Calculations on Y2AsO (R-3m) with r²SCAN yield a volume of 18.9 Å^3/atom. With r2SCAN+rVV10, we obtain for Ga3Rh(NO2)4(NO3)16 (P1) a volume of 12.2 Å^3/atom. With r²SCAN, we obtain for BaPtSn (P2_13) a volume of 30.5 Å^3/atom. Calculations on LiCa7V8O16 (C2/m) with HSE yield a volume of 11.2 Å^3/atom. Calculations on PtC4O2N2H10Cl2 (P-1) with r2SCAN+rVV10 yield a volume of 10.3 Å^3/atom. Experimentally, it has a volume of 10.93 Å³/atom (100 K, diffraction). With r²SCAN, we obtain for Hf2NbC3 (C2/c) (NM calculation) a volume of 12.0 Å^3/atom. Calculations on stannite Cu2CdSnS4 (I-42m) with r2SCANh yield a volume of 21.2 Å^3/atom. Calculations on CuGaGeTe4 (I-4) with r2SCAN+rVV10 yield a volume of 28.9 Å^3/atom.